How well do first-principles methods describe K3Hg(NO2)4(NO3) (Pnma)?

Volume. Calculations give 14.27 Å³/atom with r2SCAN+rVV10 and 14.94 Å³/atom with DFT (r2SCAN). Experiment gives 15.33 Å³/atom (diffraction) and 14.87 Å³/atom (diffraction).